Calculated properties

Task: estimate the HSE12 result for MgBeAsH [P3m1, No. 156] (remark: without LO-TO splitting).
Answer: highest phonon wavenumber at q = 0 (without LO–TO splitting) 1582 1/cm

Task: estimate the r²SCAN result for YInGa2N4 [I-4, No. 82].
Answer: formation energy -0.70 eV/atom

Q: What does PET-OMat-S (machine-learned potential) give for Sc4InAl [P-6m2]?
A: The frequency of the lowest Γ-point optical mode (negative values denote imaginary frequencies) is 60.61 1/cm.

Q: What does PET-OMAD-S (machine-learned potential) give for magnesium telluride [F-43m, No. 216] (-2% biaxial strain in the (111) plane)?
A: The total energy per atom referenced to zero strain is 4.608 meV/atom and the average in-plane normal stress (+ tensile, − compressive) is -1.147 GPa.

Q: What does PBEsol give for InGa5Sb6 [P3m1, No. 156] (remark: without LO-TO splitting)?
A: The highest phonon wavenumber at q = 0 (without LO–TO splitting) is 217 1/cm.

Q: What does HSE06 give for AgAuAl2O4 [P-6m2, No. 187] (+3% uniaxial strain along [0001], other dimensions held)?
A: The calculated smallest direct gap is 2.984 eV.

Experiment gives AgGaO2 (Pna21) a volume of 13.59 Å³/atom (293 K, diffraction).
Task: estimate the PBEsol result for silver gallate [C2/m, No. 12].
Answer: volume per atom 11.9 Å3/atom

Task: estimate the mBEEF result for BaZn2AlGe [Imm2, No. 44].
Answer: volume per atom 22.1 Å3/atom